Task: estimate the HSE result for AgCrP2S6 (silver chromium thiophosphate) (space group P2/c, #13).
Answer: theoretical band gap 2.25 eV
Experiment gives it an optical gap of 1.32 eV (300 K, absorption onset from transmission and reflection).